{"compound": "Y₃Sc₃FeSb₂", "space_group": "Amm2", "system": "+2% strain along [010], no Poisson relaxation", "method": "r²SCAN", "average DOS within approximately ±0.2 eV of the Fermi level [states/eV per atom]": 0.965, "strain energy Es [meV per atom]": 3.009, "longitudinal stress in uniaxial tension (+) or compression (−) [GPa]": 1.957}
{"compound": "BiFeO₃", "space_group": "R3c", "method": "revPBE", "remark": "not the ground state; doubtful: it includes the strain energy of another functional's geometry", "relative energy vs. the C2/m polymorph [meV per atom]": -5.51}
{"compound": "Mg₃Sb₂", "space_group": "P3̄m1", "system": "-2% (101̄0) biaxial strain", "method": "SevenNet-0+D3(BJ) (machine-learned potential)", "softest optical mode frequency at q = 0 (negative if unstable) [1/cm]": 77.88}
{"compound": "NbMoTe₄", "space_group": "P6̄m2", "system": "uniaxial [112̄0] strain of -3%", "method": "rVV10", "atomic volume [Å^3/atom]": 27.0}
{"compound": "ZrSnO₄", "space_group": "C2", "system": "+0.5% (001) biaxial strain", "method": "LDA", "me* [m0]": 0.75}
{"compound": "CuSbSe₂", "space_group": "R3m", "method": "PBE+D3", "calculated E_gap [eV]": 0.00, "experiment": "CuSbSe2 (Pnma): optical gap = 1.04 eV (taken as an indirect gap, at an unstated temperature, by diffuse reflectance, on a powder)"}
{"compound": "Li2PtOsO6", "space_group": "R-3", "system": "-3% biaxial strain in the (0001) plane, other dimensions held", "method": "revTPSS", "average DOS within approximately ±0.2 eV of the Fermi level [states/eV per atom]": 0.403}
{"compound": "Ca₂CuNiO₆", "space_group": "P4/mmm", "method": "BLYP", "average DOS within approximately ±0.2 eV of the Fermi level [states/eV per atom]": 0.870, "spin polarization ratio near the Fermi energy [%]": -54.52}
{"compound": "Ba6TiV5O18", "space_group": "P1", "method": "PBE+U", "total magnetic moment per atom [μB/atom]": 0.17}
{"compound": "KLaTi₂O₆", "space_group": "P4/mmm", "system": "+1% (001) biaxial strain", "method": "LDA", "calculated minimum direct band gap [eV]": 1.935}
{"compound": "MgNiCr₄O₈", "space_group": "F4̄3m", "system": "+2.4% (111) biaxial strain", "method": "PBEsol", "mean in-plane stress (negative in compression) [GPa]": 6.724}
{"compound": "Li3CuB4C4", "space_group": "P2/m", "method": "AM05", "remark": "doubtful: the gap is so narrow that the bands may be inverted", "me* [m0]": 0.19}
{"compound": "CdZn₃Se₄", "space_group": "P4̄3m", "method": "SevenNet-0 (machine-learned potential)", "atomic volume [Å^3/atom]": 25.1}
{"compound": "Cu₃ZnS₄", "space_group": "P3m1", "method": "PW91", "average DOS within approximately ±0.2 eV of the Fermi level [states/eV per atom]": 0.665}
{"compound": "SiS₂", "space_group": "P2₁/c", "system": "+1.5% (100) biaxial strain", "method": "PBE+D3(BJ)", "atomic volume [Å^3/atom]": 22.9, "experiment": "unstrained SiS2 (I-42d): volume = 21.34 Å³/atom (diffraction)"}
{"compound": "CuPAsI", "space_group": "Pmm2", "method": "r²SCAN+rVV10", "average DOS within approximately ±0.2 eV of the Fermi level [states/eV per atom]": 0.353, "Fermi velocity averaged over the Fermi surface [10⁵ m/s]": 7.478}